{"formula": "ferroelectric lithium metatantalate", "sg": "R3c, no. 161", "xc": "DFT (PBEsol)", "V/N [Å3/atom]": 10.5, "experiment": "volume = 10.56 Å³/atom (diffraction)"}
{"formula": "cuprous iodide", "case": "2D form, parallel-stacked bilayer, I on top of I", "xc": "PBE+D3(BJ)", "VBM depth below vacuum [eV]": 4.69}
{"formula": "In2AlGaSb4", "sg": "R3m", "case": "1 + 1 superlattice", "xc": "PBE+D3(BJ)", "remark": "doubtful", "polycrystalline shear modulus in the Voigt-Reuss-Hill approximation [GPa]": 22.14, "Young's modulus E in the Hill approximation [GPa]": 57.25, "elastic tensor component C11 [GPa]": 77.33, "elastic tensor component C12 [GPa]": 34.29, "elastic tensor component C13 [GPa]": 25.28, "elastic tensor component C33 [GPa]": 90.08}
{"formula": "SnS2", "case": "sheet, two layers, turned 180°, S over a deeper S", "xc": "DFT (r2SCAN)", "calculated E_gap [eV]": 1.76}
{"formula": "Al4SbAs3", "sg": "P3m1, no. 156", "xc": "GFN1-xTB (tight binding)", "Γ-point frequency of the computational cell's topmost phonon branch [cm-1]": 404.9}
{"formula": "SnPbCSi", "sg": "Pm, no. 6", "case": "2:2 superlattice", "xc": "PET-OMAD-S (machine-learned potential)", "polycrystalline shear modulus in the Voigt-Reuss-Hill approximation [GPa]": 31.62, "Young's modulus E in the Hill approximation [GPa]": 82.55, "Poisson's ratio (Voigt–Reuss–Hill average)": 0.305, "isotropic aggregate VP [km s⁻¹]": 4.063, "vt (polycrystal) [km s⁻¹]": 2.151, "θD from elastic constants [K]": 254.6}
{"formula": "Nb6InPt", "sg": "P-4m2, no. 115", "case": "2:2 superlattice", "xc": "DFT (LDA)", "density of electronic states g(E) within roughly 0.4 eV on either side of the Fermi level [states/eV per atom]": 1.050}
{"formula": "ScAu3", "sg": "P63/mmc", "xc": "DFT (r2SCAN)", "density of electronic states g(E) within roughly 0.4 eV on either side of the Fermi level [states/eV per atom]": 0.475}
{"formula": "NaBiTeSe", "sg": "P3m1, no. 156", "case": "2:2 superlattice", "xc": "DFT (PBE)", "crystal density [g/cm3]": 4.707, "average nearest-neighbor distance [Å]": 2.868, "a [Å]": 5.170, "lattice constant c [Å]": 13.37, "mean separation ⟨d⟩ between tellurium and its 4 closest neighbors [Å]": 3.045, "mean separation ⟨d⟩ between selenium and its 4 closest neighbors [Å]": 2.954}
{"formula": "SnGe3", "sg": "Pmn21, no. 31", "xc": "DFT (PBE)", "density of electronic states g(E) within roughly 0.4 eV on either side of the Fermi level [states/eV per atom]": 0.091}
{"formula": "bismuth trisulfide", "case": "2D form, bilayer, one layer rotated by 180°, S directly above Bi", "xc": "PBEsol+D3(BJ)", "electron affinity χ [eV]": 5.17}
{"formula": "Pb2Sn2TeSSe2", "sg": "P4/mmm, no. 123", "case": "1:1 superlattice", "xc": "DFT (PBEsol)", "polycrystalline shear modulus in the Voigt-Reuss-Hill approximation [GPa]": 27.75, "Young's modulus E in the Hill approximation [GPa]": 70.88, "elastic tensor component C11 [GPa]": 88.48, "elastic tensor component C12 [GPa]": 61.41, "elastic tensor component C13 [GPa]": 10.95, "elastic tensor component C33 [GPa]": 133.3}
{"formula": "K2TlInO2Se2", "sg": "Pmm2", "case": "1 + 1 superlattice", "xc": "PBE+D3(BJ)", "V/N [Å3/atom]": 26.7}
{"formula": "CoAgCu2", "sg": "I4/mmm, no. 139", "xc": "SevenNet-0 (machine-learned potential)", "remark": "not the ground state; doubtful: it relaxed to a cell whose proportions differ from the given one's by over 8%", "incompressibility [GPa]": 127}
{"formula": "Y2InN3", "sg": "Immm", "xc": "PBE0@PBE", "calculated E_gap [eV]": 3.07}
{"formula": "LiAgTa2O6", "sg": "R-3, no. 148", "case": "2:2 superlattice", "xc": "DFT (PBEsol)", "electron effective mass m* [m₀]": 0.53}